Simulation summary

crystal; space group; case; measured; theory; result
CuBaSe₂; P2₁/c; -; -; HSEsol; magnetic moment 0.00 μB per atom
LiGa3As2Se2; P-4m2; -; -; r2SCAN+rVV10; calculated energy gap 1.26 eV
Sn₂RuCo₂; Pmma; (001) surface plane; -; r2SCAN; "H₂O adsorption energy (r2SCAN) -0.35 eV; NH₃ adsorption energy (r2SCAN) -0.60 eV; H₂O adsorption energy minus NH₃ adsorption energy with the r2SCAN meta-GGA functional 0.248 eV"
Sc₂YSi₄; Cmcm; -; -; r2SCAN; bulk modulus 92 GPa
KBO₂; R3̄c; -; volume 14.37 Å³/atom (diffraction); r2SCAN; mean atomic volume 14.2 A^3/atom
Ti₇Fe₁₃O₃₀; P1; -; -; r2SCAN+U; formation energy from the elements -2.31 eV/atom
TaNb3Te8; P-6m2; -; -; r2SCAN+rVV10; "calculated density 7.45 g/cm3; E_hull (compound itself excluded from the hull) 11 meV atom⁻¹; cohesive energy of the solid 4.57 eV/atom; density of states at the Fermi level 0.45 per eV per atom"
Ag₂TeO₃; P2₁/c; -; -; r2SCAN+rVV10; formation energy from the elements -0.67 eV/atom